With DFT-PBEsol, we obtain for GaO6Sc3 (space group R-3, #148) a V/N of 11.6 Å^3/atom.
Calculations on C4CoSc3 (space group Immm, #71) with CHGNet 0.3.0 (machine-learned potential) yield a V/N of 11.2 Å^3/atom. In experiments on it, the volume is 11.11 Å³/atom (293 K, diffraction).
With PET-OMAD-S (machine-learned potential), we obtain for AlBNP (space group P3m1, #156) a V/N of 11.4 Å^3/atom.
Calculations on scandium(III) oxide (Sc2O3) (space group R-3, #148) with DFT-PBEsol yield a V/N of 12.1 Å^3/atom. When Sc2O3 (Ia-3) is measured, the volume is 11.89 Å³/atom (296 K, diffraction).
With DFT-PBE, we obtain for MgMnRh4O8 (space group F-43m) a V/N of 11.5 Å^3/atom.
With PBE+D3(BJ), we obtain for SSb6Te8 (space group C2/m, #12) a V/N of 30.5 Å^3/atom.
With PET-OMat-S (machine-learned potential), we obtain for H4Li2Pd (space group I4/mmm, #139) a V/N of 9.3 Å^3/atom.
With DFT-PBE, we obtain for HfMoSi (space group Pnma, #62) a V/N of 16.7 Å^3/atom.
Calculations on BeCd2Te3 (space group Imm2, #44) with DFT-PBEsol yield a V/N of 29.6 Å^3/atom.
With SevenNet-0 (machine-learned potential), we obtain for ordered Si0.5Sn0.5 (space group P3m1, #156) a V/N of 27.2 Å^3/atom.
Calculations on ordered Sn0.25Si0.25Ge0.5 (space group Fmm2, #42) with PET-MAD-S 1.6 (machine-learned potential) yield a V/N of 26.4 Å^3/atom.
Calculations on ordered MnGa0.5Al0.5 (space group Pmmm, #47) with PET-OMat-S (machine-learned potential) yield a V/N of 13.3 Å^3/atom.
With DFT-PBE, we obtain for Na3LiC2O6 (space group Cm) a V/N of 12.1 Å^3/atom.
With PBE+D3(BJ), we obtain for BiSb3Se2Te4 (space group Cm, #8) a V/N of 30.2 Å^3/atom.
Calculations on AlGa2NP2 (space group P3m1, #156) with MACE-MPA-0 (machine-learned potential) yield a V/N of 17.8 Å^3/atom.
With MACE-MPA-0 (machine-learned potential), we obtain for ordered Ge0.5Si0.5C (space group P3m1, #156) a V/N of 11.5 Å^3/atom.
With DFT-PBE, we obtain for Na2TaNbO6 (space group P4/m) a V/N of 12.1 Å^3/atom.
With DFT-PBE, we obtain for AlAs2Ga2Sb (space group Imm2, #44) a V/N of 25.8 Å^3/atom.
With PBE+D3(BJ), we obtain for BiMg2N4Sb (space group I-4m2, #119) a V/N of 12.3 Å^3/atom.
With SevenNet-l3i5 (machine-learned potential), we obtain for AsNi4P2S4Sb (space group P1, #1) a V/N of 15.3 Å^3/atom.
Calculations on As2Hf3S3 (space group P-62m, #189) with DFT-PBE yield a V/N of 20.7 Å^3/atom.
Calculations on Ca2In (space group Pnma, #62) with DFT-PBEsol yield a V/N of 30.9 Å^3/atom. Experiment gives it a volume of 32.53 Å³/atom (diffraction).
With SevenNet-0 (machine-learned potential), we obtain for LN (LiNbO3) (space group C2/c, #15) a V/N of 12.6 Å^3/atom. Measurements on LiNbO3 (R3c) find a volume of 10.62 Å³/atom (293 K, diffraction).
Calculations on PdPtS2 (space group I4122, #98) with DFT (r2SCAN) yield a V/N of 18.8 Å^3/atom.